Simulation summary

alpha-MoB2 (space group P6/mmm), under biaxial strain of -1.5% in the (11-20) plane by PET-MAD-S 1.6 (machine-learned potential) -> atomic volume 8.6 Å³ per atom; vs experiment: unstrained MoB2 (P6/mmm): volume 8.14 Å³/atom (diffraction)
BiPbAu6 (space group Pmm2) by MS0 -> near-Fermi-level density of states (DOS, window half-width ≈ 0.2 eV) 0.305 states/eV per atom